First-principles data

SrCl₂, thin film exposing the (010) face, about 13 Å thick, with F for the outermost Cl | hybrid DFT (HSE06) | calculated band gap Eg: 6.31 eV
HgTe, thin film exposing the (110) face, about 12 Å thick, with Se for the outermost Te | HSE06@PBE | CBM depth below vacuum: 4.71 eV
K2NiF4-type Sr₂VO₄, (001) slab, 6.4 Å film | revPBE | E_vac − EF: 1.22 eV
ε-InSe (P-6m2), sheet, 1 layer | PBE+D3(BJ) | electron band mass: 0.18 mₑ
LaPd₂As₂ (I4/mmm, No. 139), (100) slab, 6.4 Å film | SevenNet-0 (machine-learned potential) | γ_surf: 0.66 J m-2
NaTaO₃ (R3c, No. 161) | DFT (r2SCAN) | cell volume per atom: 11.8 Å³ per atom; vs observed: NaTaO3 (Pnma): volume 11.74 Å³/atom (diffraction)
NaIO₂F₂ (Cmcm, No. 63), Pb atom occupying a Na lattice site (Pb_{Na}), 1 in 4 | LAK (remark: doubtful: it includes the strain energy of another functional's geometry) | substitutional energy: 3.13 eV
β-BaZn₂P₂ | DFT (r2SCAN) | cell volume per atom: 21.3 Å³ per atom; vs observed: volume 21.37 Å³/atom (diffraction)